{"formula": "TiSi (titanium monosilicide)", "sg": "Cmmm", "case": "ε_[010] = +1%, uniaxial", "xc": "GGA-PBEsol", "lowest optical phonon at the zone centre (negative if imaginary) [cm⁻¹]": 134.5}
{"formula": "ZrTi3Si4", "sg": "Pmmm", "xc": "GGA-PBEsol", "density [g/cm³]": 4.804, "mean distance to the nearest neighbour [Å]": 2.625, "lattice constant a [Å]": 3.671, "lattice constant b [Å]": 4.281, "lattice constant c [Å]": 7.635, "mean distance from the Zr site to its 12 nearest neighbours [Å]": 2.810}
{"formula": "Sb2SiO5", "sg": "Cmc2_1", "xc": "DFT-LDA", "mean electron effective mass [m_e]": 0.45}
{"formula": "SnH4 (tin(IV) hydride)", "sg": "Cmcm", "xc": "GGA-PBEsol", "formation energy [eV/atom]": 0.16}
{"formula": "Na3TaNb2O9", "sg": "P-3m1", "xc": "GGA-PBE", "lattice constant a [Å]": 5.618, "lattice constant c [Å]": 6.881, "density [g/cm³]": 5.118, "mean distance to the nearest neighbour [Å]": 2.148, "shortest distance from O to its first shell of neighbours [Å]": 1.983, "longest distance from O to its first shell of neighbours [Å]": 1.991}
{"formula": "Hf3Nb2N5", "sg": "R-3m", "case": "ε_[1-100] = +1%, uniaxial", "xc": "r2SCAN meta-GGA", "density of states within about 0.2 eV of the Fermi level [states/eV per atom]": 0.344, "energy relative to the unstrained cell [meV/atom]": 1.285, "uniaxial stress, positive in tension [GPa]": 3.544}
{"formula": "LiLaAg2", "sg": "P4/mmm", "case": "ε_[110] = -1.6%, uniaxial", "xc": "rSCAN", "volume [Å³/atom]": 23.3}
{"formula": "Mo3ReS8", "sg": "Imm2", "case": "uniaxial ε_[100] = +2.4%, ε_⊥ = 0", "xc": "DFT-LDA", "energy relative to the unstrained cell [meV/atom]": 5.768, "uniaxial stress, positive in tension [GPa]": 4.287}
{"formula": "In2Ga2P3As", "sg": "Pm", "xc": "r2SCAN meta-GGA", "volume [Å³/atom]": 23.6}
{"formula": "Ag6NBr3", "sg": "Fm-3m", "xc": "GGA-PBEsol", "remark": "doubtful", "density of states within about 0.2 eV of the Fermi level [states/eV per atom]": 0.042}
{"formula": "Fe2CoGa", "sg": "P4/mmm", "xc": "GGA-PBE", "bulk modulus [GPa]": 178}
{"formula": "FeIr", "sg": "R-3m", "case": "(0001) plane strained biaxially by -1.5%", "xc": "GGA-PBEsol", "lattice constant a [Å]": 2.611, "lattice constant c [Å]": 12.71, "density [g/cm³]": 16.47, "mean distance to the nearest neighbour [Å]": 2.600, "shortest distance from Fe to its first shell of neighbours [Å]": 2.600, "longest distance from Fe to its first shell of neighbours [Å]": 2.611}
{"formula": "rock-salt aluminium nitride", "xc": "GGA-PBEsol", "remark": "doubtful", "energy relative to the wurtzite structure [meV/atom]": 92.79}
{"formula": "gamma-trisilicon tetranitride", "case": "under 1.5 GPa", "xc": "GGA-PBE", "enthalpy relative to the P31c structure [meV/atom]": 123.2}
{"formula": "ScNbO4 (scandium orthoniobate)", "sg": "Cmmm", "case": "ε_[010] = +3%, uniaxial", "xc": "r2SCAN meta-GGA", "calculated band gap [eV]": 2.50, "lab value": "unstrained ScNbO4 (monoclinic wolframite-type, P2/c): band gap = 4.8 eV (powder, UV-vis diffuse reflectance)"}
{"formula": "InGa2Al3N6", "sg": "Cm", "case": "+1% uniaxial strain along [001], other dimensions held", "xc": "GGA-PBEsol", "hole mass (harmonic mean over directions) [m_e]": 0.676, "energy relative to the unstrained cell [meV/atom]": 1.193, "uniaxial stress, positive in tension [GPa]": 3.502}